Formula & Space group & Method & Remark & Volume [Å³ per atom] & observed \\
\hline
AlCu & P4/mmm & EAM (force field) & doubtful: it relaxed to a cell whose proportions differ from the given one's by over 8% & 12.6 & AlCu (C2/m): volume = 14.03 Å³/atom (diffraction) \\
YSc$_2$AlN$_4$ & R3m & PET-MAD-S 1.6 (machine-learned potential) & - & 11.3 & - \\